We ran r²SCAN on Hf3Pt2 (P-3m1) (remark: doubtful) and found that its atomic volume is 21.0 A^3/atom.

When Ni2PtAg3Bi6 (R-3) is calculated with GGA-PBEsol, the atomic volume is 22.6 A^3/atom.

When CdZn3Se2Te2 (R3m) is calculated with r2SCAN+D3(BJ), the atomic volume is 26.6 A^3/atom.

We ran vdW-DF3-opt2 on CdZn2SeTe2 (I-4m2) and found that its atomic volume is 28.6 A^3/atom.

We ran PET-MAD-S 1.6 (machine-learned potential) on Li2ZrF6 (P-31m) and found that its atomic volume is 11.0 A^3/atom. Experiment gives it a volume of 11.12 Å³/atom (diffraction).

When RbCa4P2As (P4/mmm) is calculated with r2SCAN+SOC, the atomic volume is 34.3 A^3/atom.

We ran GGA-PBEsol on MgZn3O4 (Cmmm) (-2.4% uniaxial strain along [100]) and found that its atomic volume is 9.5 A^3/atom.

When Sr2MgNSb (P4/mmm) is calculated with PET-OMAD-S (machine-learned potential), the atomic volume is 23.5 A^3/atom.